compound & symmetry & system & functional & remark & calculated electronic band gap [eV] & experimental value \\
\hline
Rb$_{2}$NbSeCl$_{5}$ & I4mm, tetragonal & at p = 4 GPa & HSEsol & - & 2.24 & - \\
iodine bromide (IBr) & P2$_{1}$/c, monoclinic & at p = 2 GPa & HSE06+D3(BJ) & doubtful: it relaxed to a cell whose proportions differ from the given one's by over 8% & 2.51 & - \\
MnNa$_{3}$H$_{6}$ & #148 & (11$\bar{2}$0) plane strained biaxially by -3.6%, remaining dimensions unchanged & HSE06 & - & 2.51 & - \\
Pt$_{2}$NiGa & P4/mmm, tetragonal & - & HSE12s & - & 0.00 & - \\
Al$_{4}$CS$_{4}$ & Cmc2$_{1}$, orthorhombic & - & DD-RSH-CAM & - & 4.12 & - \\
ordered Zn$_{0.25}$Cd$_{0.75}$Te & Pmm2, orthorhombic & - & DD-r2SCANH & - & 1.90 & - \\
Ba$_{2}$AlSi & Amm2, orthorhombic & - & HSE06 & - & 0.00 & - \\
HfZrSn2As2 & P4mm & - & vdW-DF-cx & - & 0.00 & - \\
ordered Mg$_{0.25}$Cd$_{0.25}$Zn$_{0.5}$Te & P$\bar{4}$m2, tetragonal & - & PBE0 & - & 2.78 & - \\
K2Na2SeTe & P4mm & - & WC & - & 1.85 & - \\
BaAg$_{2}$SnS$_{2}$Se$_{2}$ & C2, monoclinic & - & PBEsol & doubtful: the gap is so narrow that the bands may be crossed or inverted & 0.08 & - \\
rhombohedral aluminium carbide & R$\bar{3}$m, rhombohedral & under uniaxial strain of +3% in the [11$\bar{2}$0] direction, other dimensions fixed & RS-DDH & - & 1.81 & unstrained Al4C3 (R-3m): band gap = 2.3 eV (single crystal, optical absorption) \\